DFT results

crystal & symmetry & case & functional & remark & result & measured \\
\hline
AuAl2 & Fm-3m & fluorite-type structure, in tension along [111], other stresses relaxed & DFT (r2SCAN) & - & relative change in volume ΔV/V$_{0}$ under 15% tensile strain 6.2 %; relative change in volume ΔV/V$_{0}$ under 17.5% tensile strain 7.2 %; relative change in volume ΔV/V$_{0}$ under 20% tensile strain 8.6 %; relative change in volume ΔV/V$_{0}$ under 22.5% tensile strain 10.0 %; relative change in volume ΔV/V$_{0}$ under 25% tensile strain 11.4 %; relative change in volume ΔV/V$_{0}$ under 27.5% tensile strain 12.4 % & - \\
amorphous InZnO_x (In/Zn = 2/1) & - & H atom (of a hydroxyl; nearest O at 0.968 and 2.18 Å; its O has Zn at 1.98 Å (which has 4 O), Zn at 2.15 Å (5 O), In at 2.30 Å (5 O)) at interstitial H (charge -1; as a hydroxyl; nearest metals Zn at 2.3 Å, Zn at 2.5 Å, In at 2.7 Å, In at 2.9 Å and In at 2.9 Å) & LAK on r2SCAN geometries & such values missed their lab check, which had only other elements; a learned potential made the glass; it may ionize in a larger cell; metals trap two of the electrons, and in HSE06 such forms are almost never as stable as charge +1; includes a lasting rearrangement of the glass & nuclear quadrupole coupling constant C_Q of ²H 0.293 MHz; quadrupole asymmetry parameter η 0.01 & - \\
gas-phase dissociation SeH(SiMe3)⁺ → Se(SiMe3)⁺ + H & - & - & ωB97M-V//ωB97X-D3(BJ) & not checked against measurements & reaction energy for dissociation at 0 K 3.18 eV & - \\
Si(111):H & - & reaction BH3(g) + H* → BH2* + H2(g) (exchange with a surface group; the two bonds swap partners) at a surface Si atom, in-plane supercell area 1.15 nm² & ωB97M-V//r2SCAN+rVV10 with a CCSD(T) cluster correction & not checked against measurements; a higher saddle may lie on the way; no saddle was found & activation barrier relative to the adsorbed state 0.67 eV & - \\
HfN & Fm$\bar{3}$m, cubic & Pt-on-N substitution & PBEsol on r2SCAN geometries & not checked against measurements & heat of solution of platinum (references: bulk Pt, N$_{2}$) 6.38 eV & - \\
Al(111) (clean surface) & - & O atom (bonded to H and C, and to Al of the surface) of intact adsorbed MeOH, surface coverage 0.91 nm⁻² & r2SCAN+rVV10 & - & d(O–H) 0.97 angstrom; d(O–C) 1.45 angstrom; O–Al bond length to the surface 2.05 angstrom; vertical position with respect to the top non-H surface atom prior to adsorption 2.3 angstrom & - \\
initially bare Cu(111), after adsorbing 6.1 Cl per nm² & - & removal of one surface atom as CuCl2(g), 0.66 nm² cell & r2SCAN+rVV10 & not checked against measurements; an upper bound & removal energy at the easiest site found, with any ligands taken from the surface 5.18 eV & - \\
R-type 2L-MoSe$_{2}$ in a sliding-induced stacking transition from AbA BcB to AbA CaC & - & anion sites in capitals, lowest plane first, at a biaxial strain of +4% & DFT (LDA) & the same calculation in r2SCAN+rVV10 missed its lab check & shear domain wall width (Frenkel-Kontorova model) 2.89 nm & - \\
polar orthorhombic (Pca21) HfO2 with Y on 3.12% of the cation sites, Gd on 3.12% of the cation sites and compensating vacancies on 1.56% of the O sites & - & stress-free, one quasi-random Hf30YGdO63 cell, single domain, axis 1 the long one and 3 along the polarization as counted from fluorite & DFT (r2SCAN) & not checked against measurements & piezoelectric coefficient d$_{33}$ -1.7 pm/V; piezoelectric coefficient d$_{31}$ -3.3 pm/V; piezoelectric coefficient d$_{32}$ -1.9 pm/V; piezoelectric coefficient d$_{15}$ -3.3 pm/V; piezoelectric coefficient d$_{24}$ 6.4 pm/V; thin-film piezoelectric coefficient d33,f along c, substrate-clamped -3.27 pm/V & - \\
the reaction NBN* → BN* + N* on Ir(111) & - & - & harmonic transition-state theory on optB88-vdW//rev-vdW-DF2 & the same calculation in rev-vdW-DF2 missed its lab check on barriers & log10 k$_{fwd}$ (s⁻¹) at 200 °C 2.6; log10 k$_{fwd}$ (s⁻¹) at 300 °C 4.4; log10 k$_{fwd}$ (s⁻¹) at 400 °C 5.7; common logarithm of the rate constant of the back reaction in s⁻¹ per site, at 300 °C and unit coverages 1.2 & - \\
HfPtAl & P$\bar{6}$2c, hexagonal & - & DFT (r2SCAN) & - & lattice parameter a 7.092 angstrom; c 7.178 angstrom & a = 7.092, c = 7.115 Å (polycrystal, X-ray powder diffraction) \\
cubic Sc$_{2}$O$_{3}$ & - & Al-on-Sc substitution, minimum-energy configuration at every charge state & DD-r2SCAN & not checked against measurements & relaxation volume ΔV$_{rel}$ of the +1 charge state, Fermi energy at the valence band edge -6.0 Å^3; defect relaxation volume in charge state +1 at E$_{F}$ = E$_{CBM}$ -4.7 Å^3 & - \\
GaAs(110) clean surface & - & reaction HfCl4 → HfCl3* + Cl* (dissociative adsorption), in-plane supercell area 1.35 nm² & transition-state theory on HSE06-D3(BJ)//r2SCAN+rVV10 & r2SCAN+rVV10 missed its lab check on barriers & common logarithm of the rate constant in s⁻¹ for the adsorbed reactant to cross the barrier at 100 °C 6.5; common logarithm of the rate constant in s⁻¹ for the adsorbed reactant to cross the barrier at 200 °C 7.8; common logarithm of the rate constant in s⁻¹ for the adsorbed reactant to cross the barrier at 300 °C 8.7; common logarithm of the rate constant in s⁻¹ for the adsorbed reactant to cross the barrier at 400 °C 9.3 & - \\
Cr + Sn system (two neutral atoms in free space) & - & zero of energy at infinitely separated atoms, lowest electronic state obtained & scalar-relativistic Hartree-Fock & not checked against measurements & interaction energy at a separation of 0.7 Å 611.8 eV; interaction energy at a separation of 0.8 Å 377.2 eV; interaction energy at a separation of 0.9 Å 246.5 eV; interaction energy at a separation of 1 Å 166.8 eV; interaction energy at a separation of 1.1 Å 112.5 eV; interaction energy at a separation of 1.2 Å 76.08 eV & - \\
unmodified cobalt (0001) & - & ordered monolayer of the sulfonic acid C18H38O3S (R-SO3H → RSO3* + ½ H2, R = octadecyl), molecular coverage 3.81 nm⁻², 1 per periodic cell & rev-vdW-DF2 & this kind of calculation missed its lab check & coating thickness t (highest atom of the surface before coating to highest atom of the monolayer, H ignored) 17.5 angstrom & - \\
amorphous InGaZnO$_{4}$ & - & In atom (neighbours O at 2.12, 2.17, 2.19, 2.31 and 2.63 Å; H at 1.78 Å; nearest metal Zn at 3.08 Å; 1.78 Å from the defect) at an O vacancy holding one H (charge +1; as H on metal; the missing O was bonded to 1 In, 1 Ga and 1 Zn; nearest metals In at 1.9 Å, Ga at 2.3 Å, Zn at 2.4 Å, In at 2.8 Å and In at 3.4 Å) & DFT (r2SCAN) & not checked against measurements; a learned potential made the glass; without the cell's charged background, about 0.2 eV higher per unit of positive charge; with the core hole its sign may differ & initial-state ΔBE(In 1s) vs. the In mean in the defect-free film 0.13 eV; initial-state indium 1s core-electron binding energy minus that of the same atom without the defect -0.26 eV & - \\
P21/c ZrO$_{2}$ with 3.12% of the cations replaced by Si & - & no applied stress, one SQS realization with cell contents Zr$_{31}$SiO$_{64}$ & r2SCAN+rVV10 & - & tr(ε^S)/3 (static, relative) 19.2; smallest principal static relative permittivity, strain-clamped 16.1; middle principal static relative permittivity at fixed strain 19.8; greatest principal value of the static relative permittivity tensor at zero strain change 21.7 & - \\
monoclinic HfO$_{2}$ of space group P21/c doped with La (6.25% of cation sites) and Sc (6.25% of cation sites), compensated by vacancies on 3.12% of O sites & - & no applied stress, one SQS realization with cell contents Hf$_{28}$La$_{2}$Sc$_{2}$O$_{62}$ & DFT-PBEsol & - & tr(ε^S)/3 (static, relative) 18.7; smallest principal static relative permittivity, strain-clamped 16.1; middle principal static relative permittivity at fixed strain 19.2; greatest principal value of the static relative permittivity tensor at zero strain change 20.9 & - \\
In-Ga-Zn oxide (amorphous, 2:1:2 metal atomic ratio) & - & O atom (bonded to 2 In and 1 Zn; 2.81 Å from the defect) at an O vacancy holding one H (charge +1; as H on metal; the missing O was bonded to 1 In, 1 Ga and 1 Zn; nearest metals Ga at 1.8 Å, Zn at 1.9 Å, In at 2.2 Å, In at 3.5 Å and Ga at 3.5 Å) & DFT (r2SCAN) & such values missed their lab check; a learned potential made the glass & ¹⁷O C_Q 4.72 MHz; quadrupole asymmetry parameter η 0.37 & - \\
B-doped layered hexagonal Ga$_{0.75}$Sc$_{0.25}$N (8.33% of cation sites, layers held flat) & - & no applied stress, one SQS realization with cell contents Ga$_{32}$Sc$_{12}$B$_{4}$N$_{48}$ & HSE06 on r2SCAN+rVV10 geometries & not checked against measurements & E$_{VBM}$ − E$_{VBM}$(wurtzite), aligned at the anions 0.18 eV; CBM relative to wurtzite CBM (aligned at the anions) -0.21 eV & - \\
YCuP$_{2}$ & P4/nmm, tetragonal & structure optimized with r2SCAN & r2SCAN+SOC + Boltzmann transport with a constant mean free path & not checked against measurements & orbital MR (B ⊥ I, Bλ = 100 T nm, three-axis average) 1.1 %; orbital MR (B ⊥ I, Bλ = 1000 T nm, three-axis average) 40 %; longitudinal orbital MR ratio [ρ(B) − ρ(0)]/ρ(0) at Bℓ = 100 T nm, three-axis mean 0.12 %; longitudinal orbital MR ratio [ρ(B) − ρ(0)]/ρ(0) at Bℓ = 1000 T nm, three-axis mean 1.6 % & - \\
dried amorphous SiO2, with strained, exposed Si and 1.4 free OH per nm² & - & N atom (bonded to 3 C; one of 2 alike) of intact adsorbed 1,3-dimethylimidazol-2-ylidene, coverage 0.69 per nm² & PBEsol ΔSCF on r2SCAN+rVV10 geometries & not checked against measurements; one small patch, and a learned potential made the glass; the surface is metastable, as it has a lower form & core-level N 1s binding-energy shift (relative to N bonded to 3 C in gaseous IMe) 1.56 eV & - \\
dissociation of adsorbed CH$_{3}$CCH into adsorbed CH$_{3}$CC and H on Ru(10$\bar{1}$5) & - & - & optB88-vdW//rev-vdW-DF2 & the same calculation in rev-vdW-DF2 missed its lab check & activation energy from the adsorbed reactant 0.15 eV; E$_{a}$,app (from the gas-phase reactant) -2.88 eV & - \\
Cl⁺ fragment ion production via e⁻ + RhCl(PF3) → Rh(PF3) + Cl⁺ + 2e⁻ in the gas phase & - & - & ωB97M-V//ωB97X-D3(BJ) & not checked against measurements; a ground state's spin is unsure & minimum energy thermochemically required for the reaction at 0 K 16.09 eV & - \\